B1 hafnium carbide
functional: PW91
volume: 12.6 Å³ per atom

ScAl2N3 (space group P3m1)
functional: PBE
volume: 11.9 Å³ per atom

InAlN2 (space group P3m1), +0.8% equibiaxial strain in (0001)
functional: AM05
volume: 13.2 Å³ per atom

elpasolite cesium sodium yttrium chloride
functional: r²SCAN
volume: 30.9 Å³ per atom
expt.: volume = 30.97 Å³/atom (diffraction)